Calculated properties

[r2SCAN+rVV10] NdFeO₃ perovskite: volume per atom = 12 Å^3/atom [experiment: volume 11.82 Å³/atom (293 K, diffraction)]